{"compound": "rock-salt ZrN", "space_group": "Fm-3m", "system": "-0.8% uniaxial strain along [001]", "method": "DFT (PBE)", "volume per atom [Å³/atom]": 12.1, "experimental value": "unstrained ZrN (Fm-3m): volume = 11.99 Å³/atom (diffraction)"}
{"compound": "Hf3Ru3BiAsP", "space_group": "P-6", "system": "at 10 GPa", "method": "DFT (PBEsol)", "(V − V0)/V0 [%]": -4.707}